compound	symmetry	case	theory	computed energy band gap [eV]	measured
MgGa2Se4	#121	-	HSE06	2.20	MgGa2Se4 (defect chalcopyrite-like, tetragonal, I-4): band gap = 2.96 eV (powder, 300 K, UV-Vis-NIR diffuse reflectance)
SiC	#136	+1.6% (001) biaxial strain, out-of-plane dimension fixed	SCAN	2.41	unstrained SiC (6H): band gap = 3.02 eV (below 5 K)
MgLiCuSnS4	#82	+3% (001) biaxial strain, out-of-plane dimension fixed	PBEsol	0.79	-
Li2CdSnS4	#121	+3% (001) biaxial strain, out-of-plane dimension fixed	HSE06	2.77	unstrained Li2CdSnS4 (orthorhombic, Pmn21): band gap = 3.26 eV
OsSi4As4	P1	on the lattice of OsSi4P4	PBE0+SOC	2.51	-
Ag2HgGeSSe3	#8	-	HSE06	0.77	-
MgS	R3m	-	HSE06	4.53	-
ScCu2GaO4	P-3m1	at 8 GPa	HSE06	2.76	-